With r²SCAN, we obtain for Lu3Y13O24 [C2] a clamped-ion dielectric permittivity ε(∞) of 3.77, an ionic permittivity of 9.01, a refractive index n of 1.94, a Δn of 0.002, a reflectance in the transparent region below the gap of 0.103 and an electronic polarizability of 67.5 Å³ per formula unit.
Calculations on tetragonal GeMoO4 [#109] with HSE06 yield a clamped-ion dielectric permittivity ε(∞) of 6.92, a refractive index n of 2.63, a Δn of 0.219, a reflectance in the transparent region below the gap of 0.202 and an electronic polarizability of 9.93 Å³ per formula unit.
With HSE06, we obtain for monoclinic BiCrSe3 [#11] a clamped-ion dielectric permittivity ε(∞) of 11.7, a refractive index n of 3.43, a Δn of 1.033, a reflectance in the transparent region below the gap of 0.301 and an electronic polarizability of 23.3 Å³ per formula unit.
With r2SCAN and r2SCAN+rVV10, we obtain for Ba3NbAs3O [Pnma] a clamped-ion dielectric permittivity ε(∞) of 7.01, an ionic permittivity of 6.72, a refractive index n of 2.65, a Δn of 0.365, a reflectance in the transparent region below the gap of 0.204 and an electronic polarizability of 40.3 Å³ per formula unit.
Calculations on monoclinic Cd2MgO3 [#9] with HSE06 yield a clamped-ion dielectric permittivity ε(∞) of 3.83, a refractive index n of 1.96, a Δn of 0.007, a reflectance in the transparent region below the gap of 0.105 and an electronic polarizability of 10.2 Å³ per formula unit.
With HSE06, we obtain for orthorhombic Mg2O7SrTi2 [#44] a clamped-ion dielectric permittivity ε(∞) of 4.24, a refractive index n of 2.06, a Δn of 0.104, a reflectance in the transparent region below the gap of 0.120 and an electronic polarizability of 16.5 Å³ per formula unit.
With HSE06, we obtain for trigonal BaCa2Se3 [#164] a clamped-ion dielectric permittivity ε(∞) of 4.97, a refractive index n of 2.23, a Δn of 0.019, a reflectance in the transparent region below the gap of 0.145 and an electronic polarizability of 23.6 Å³ per formula unit.
Calculations on hexagonal La(OH)3 [P63/m] with HSE06 yield a clamped-ion dielectric permittivity ε(∞) of 3.01, a refractive index n of 1.74, a Δn of 0.052, a reflectance in the transparent region below the gap of 0.072 and an electronic polarizability of 6.84 Å³ per formula unit. Measurements on it find a refractive index of 1.76 (at 589 nm, only one index listed).
Calculations on MnSc2TiO6 [R3] with HSE06 yield a clamped-ion dielectric permittivity ε(∞) of 4.53, a refractive index n of 2.13, a Δn of 0.062, a reflectance in the transparent region below the gap of 0.130 and an electronic polarizability of 14.6 Å³ per formula unit.
Calculations on rhombohedral copper(III) oxide [#167] with HSE06 yield a clamped-ion dielectric permittivity ε(∞) of 14.0, a refractive index n of 3.74, a Δn of 0.424, a reflectance in the transparent region below the gap of 0.334 and an electronic polarizability of 9.08 Å³ per formula unit.
Calculations on rhombohedral C2CaK2O6 [#166] with HSE06 yield a clamped-ion dielectric permittivity ε(∞) of 2.40, a refractive index n of 1.55, a Δn of 0.150, a reflectance in the transparent region below the gap of 0.047 and an electronic polarizability of 11.4 Å³ per formula unit. Experimentally, C2CaK2O6 (R-3m) has a refractive index of 1.605 (at 589 nm, in the basal plane).
Calculations on Ba2Zn2As2O [C2/m] with r²SCAN yield a clamped-ion dielectric permittivity ε(∞) of 8.38, an ionic permittivity of 14.2, a refractive index n of 2.90, a Δn of 0.339, a reflectance in the transparent region below the gap of 0.237 and an electronic polarizability of 27.1 Å³ per formula unit.